Simulation summary

Compound  Space group  System  Theory  Remark  Volume [Å³/atom]  experimental value
HfSiC2  No. 186  -  CHGNet 0.3.0 (machine-learned potential)  -  12.7  -
NbTaC  No. 156  -  RPBE  -  14.2  -
Ti7FeK3O17  No. 8  -  PBE+U  -  13.2  -
TiZrHf2N4  No. 12  -  DFT (PBEsol)  -  11.0  -
Cd5ZnS5Se  P2  +3% uniaxial strain along [001]  SevenNet-l3i5 (machine-learned potential)  -  25.8  -
NbTa3N4  No. 25  -  DFT (PBE)  -  10.9  -
Sr2BN2Br  No. 166  -1% (0001) biaxial strain  DFT (PBEsol)  -  21.0  -
Al5Ga2As7  No. 5  -1.5% (100) biaxial strain  GFN1-xTB (tight binding)  -  22.0  -
Ni3Pd2CoFe2  No. 12  -  SevenNet-0 (machine-learned potential)  -  12.1  -
Sc2TeSe  No. 156  -  rev-vdW-DF2  -  24.6  -
In5P2As2Sb  No. 44  +3% (001) biaxial strain  PET-OMAD-S+D3(BJ) (machine-learned potential)  -  27.8  -
Al6NiCoRu  No. 164  +2% (0001) biaxial strain  DFT (PBEsol)  -  15.6  -
Mn2GaAl2Ge  P4mm  -  DFT (PBE)  -  15.0  -
HgS  No. 152  -  DFT-LDA  -  20.0  volume 23.55 Å³/atom (diffraction)
hexagonal close-packed Ag  -  -2% (0001) biaxial strain  DFT (PBE)  -  17.5  unstrained Ag (P63/mmc): volume 17.81 Å³/atom (diffraction)
NbTaK2O6  No. 38  -1.5% (001) biaxial strain  PET-MAD-S 1.6 (machine-learned potential)  -  12.8  -
TiHf2N2O  No. 139  -  SevenNet-l3i5 (machine-learned potential)  -  11.1  -
WMo2N3  P63/mmc  -0.8% biaxial strain in the (0001) plane  DFT (PBEsol)  -  9.7  -
VTaN2  No. 156  4.5 GPa  DFT (PBE)  -  11.7  -
Al2CuAg  No. 164  -  DFT (PBEsol)  -  16.6  -
CoNi4Cu5  P-6m2  -  DFT (PBE)  doubtful  11.4  -
TiSiO4  Pmma  -  DFT (PBE)  -  20.8  -
Ti3WAl8  Amm2  -  r2SCAN meta-GGA  -  15.5  -
GeSiN2O  No. 4  -  DFT (PBE)  -  13.2  -